First-principles data

Cs2MoCl4 in P4/mmm, tetragonal / r2SCAN+U+rVV10 / magnetic moment per atom 0.00 μ_B/atom
Pt in Fm-3m / DFT-r2SCAN / calculated energy band gap 0.00 eV; vs experiment: band gap = 0 eV (a metal, no gap)
K2Cu2TiS4 in C222, orthorhombic / r2SCAN+rVV10 / calculated energy band gap 1.84 eV; vs experiment: K2Cu2TiS4 (P42/mcm): band gap = 2.04 eV (optical absorption)
ordered Sr0.5Ca0.5F2 in P4/nmm, tetragonal / DFT-r2SCAN / average volume per atom 14.6 Å^3/atom